* Sn₅SiGe₆ [#1], Ga on the Sn site (next to 3 Ge and 1 Sn), 1-in-10 replacement: rev-vdW-DF2 near-Fermi-level density of states (DOS, window half-width ≈ 0.4 eV) 0.166 states/eV per atom
* La₄GeAsS₂ [#10], neutral La-site vacancy (next to 1 As, 2 Ge and 3 S), vs. pure elements, 32 atoms/cell: hybrid DFT (HSE06) (remark: doubtful: it includes the strain energy of another functional's geometry) defect formation enthalpy ΔH_f 4.80 eV
* PbO2 [Pnma]: MACE-MPA-0 (machine-learned potential) mean atomic volume 13.9 Å³ per atom [measured: PbO2 (P42/mnm): volume 13.87 Å³/atom (diffraction)]
* Mg2Hg4Se3Te3 [P1], neutral Hg vacancy (site 3 of 4), 36-atom cell, from the pure elements: DFT (r2SCAN) (remark: doubtful) defect formation enthalpy ΔH_f 1.83 eV
* V2CuGa [P21/m], (001) surface, 8.3 Å film: DFT (LDA) (remark: doubtful: it includes the strain energy of another functional's geometry) γ_surf 1.42 J m⁻²
* Hg2CuTi-type Mn₂CoGe: MS1 (remark: doubtful) near-Fermi-level density of states (DOS, window half-width ≈ 0.4 eV) 0.420 states/eV per atom, spin polarization ratio near the Fermi energy 94.91 %, maximum atom-resolved spin moment 2.989 μ_B
* CuMoO4-III [P-1], Co substituting for Cu, 1 in 4: GAM (remark: not the ground state; doubtful: the moment doesn't fit the electron count, so bands are partly filled on this k-mesh) net magnetic moment of the simulation cell (spin only) 5.03 μ_B, maximum atom-resolved spin moment 2.710 μ_B
* Mo₆Co [#139]: DFT (r2SCAN) calculated bandgap 0.00 eV
* Y4ScAg5 [P4/mmm], (110) surface, 9.9 Å film: HSEsol WF 3.34 eV
* In₇GaSe₈ [#8], two-dimensional (2D) nanosheet, 1-layer slab: r2SCAN+D3(BJ) reciprocal of the direction-averaged inverse hole effective mass 3.997 m₀
* VPd [Pnma], (110) surface, 9.8 Å film: DFT (r2SCAN) (remark: doubtful: the cells may be in different spin or electronic states, so their differences needn't come from the stated change) WF 4.03 eV
* Nb₃Se₄ [#176]: DFT (r2SCAN) a-axis length 10.11 Å, lattice constant c 3.475 Å, crystallographic density D_x 6.418 g/cc, ⟨d_NN⟩ 2.608 Å, minimum interatomic distance 2.588 Å [measured: a = 10.012, c = 3.471 Å (Nb3Te4 type)]
* SnTeS₄ [#31], two-dimensional (2D) nanosheet, 2-layer stack: r2SCAN+D3(BJ) ionization potential (IP) 6.07 eV
* ZrSiP2 [P1], As substituting for P (next to 1 Si), 1 in 14: optB88-vdW near-Fermi-level density of states (DOS, window half-width ≈ 0.4 eV) 0.091 states/eV per atom
* Pt₇Pd [#225], Al on the Pt site (next to 12 Pt), 1-in-28 replacement: MS-B86bl (remark: doubtful: it includes the strain energy of another functional's geometry) energy of substitution -3.06 eV
* ZrTi3Se8, neutral Zr-on-Ti antisite in a sheet, 36-atom cell: HISS (remark: doubtful) calculated widest band gap in the vicinity of the Fermi level 0.736 eV
* Ca₂Ga₇Ge [#115], neutral Ga-site vacancy (site 3 of 5), vs. pure elements, 30 atoms/cell: DFT-PBEsol defect formation enthalpy ΔH_f 0.47 eV
* Li5Sc3 [Cmmm]: PET-OMAD-S (machine-learned potential) K_0 28 GPa
* LiAlSiGeO6 [P2]: DFT-PBEsol one-third of the trace of the high-frequency dielectric tensor 2.491, directionally averaged long-wavelength refractive index 1.578
* Rb₂VF₂Cl₄ [#12], (110) face, 11.2 Å thick film: CHGNet 0.3.0+D3(BJ) (machine-learned potential) γ_surf 0.15 J m⁻²
* LaPdCuSn₂ [#129], (100) face, 6.7 Å thick film: rev-vdW-DF2 near-Fermi-level density of states (DOS, window half-width ≈ 0.2 eV) 0.798 states/eV per atom
* Sc₂InC [#166]: DFT (r2SCAN) a-axis length 3.350 Å, lattice constant c 22.96 Å
* Fe₁₃Ga₃ [#38]: DFT (r2SCAN) near-Fermi-level density of states (DOS, window half-width ≈ 0.4 eV) 0.513 states/eV per atom, spin polarization ratio near the Fermi energy -37.79 %, maximum atom-resolved spin moment 2.798 μ_B
* Ta2V [P4/mmm]: DFT-PBEsol mean atomic volume 16.2 Å³ per atom